Calculated properties

Within r²SCAN, V3Ru4Si [R-3m, rhombohedral] is found to have a total magnetic moment per atom of 0.21 μ_B/atom.
The (110) facet of Al2MoO6 [P42/mnm, tetragonal] was studied in r2SCAN+rVV10, where its surface energy γ equals 1.04 J m-2.
CuCd2InS4 [I-4, tetragonal] was studied in HSE06, where its theoretical smallest direct band-gap energy Eg,dir equals 1.46 eV and its theoretical Eg (with SOC) equals 1.44 eV.
A Cl_{i} center in γ-Nb4N3 was studied in r²SCAN, where its Eb of one added Cl atom equals -2.46 eV, its change in cell volume induced by one extra chlorine atom equals 14.8 Å³ and its total magnetic moment of the cell with one extra Cl atom relative to the pristine cell equals 0.00 μB.
Within r2SCAN+rVV10, RuGa15Ge4Sb8Te4 [Cm, monoclinic] is found to have an elastic shear modulus of 31 GPa and a Young's modulus E of 78 GPa.
CaYO(BO3) [Pnma, orthorhombic] was studied in r²SCAN, where its high-frequency dielectric constant ε∞ (r2SCAN) equals 3.14.
Within r²SCAN, the (111) facet of NaLiBi2 [P4/mmm, tetragonal] is found to have a surface energy γ of 0.30 J m-2.
La2CoSn4 [Amm2, orthorhombic] was studied in r²SCAN, where its total magnetic moment per atom equals 0.00 μ_B/atom.
ZnSc2S4 thiospinel was studied in r2SCANh, where its cell volume per atom equals 20.6 Å^3/atom.
Within r²SCAN, the (001) surface of Ta3Ni2 [I4/mmm] (no spin) is found to have a surface energy γ of 2.52 J m-2.
WMo2O6 [P42/mnm] (wavelength: 589) was studied in HSE06 with independent particles, at long wavelengths, where its HSE06 independent-particle refractive index in the long-wavelength limit equals 2.68 and its Δn(ω→0) (IPA on HSE06 bands) equals 0.060.
Within r²SCAN, TiSi [Fm-3m, cubic] (non-spin-polarized) is found to have a heat of formation of -0.46 eV atom⁻¹. Measurements on TiSi (Pnma) find a formation enthalpy of -143 kJ/mol (mass spectrometry).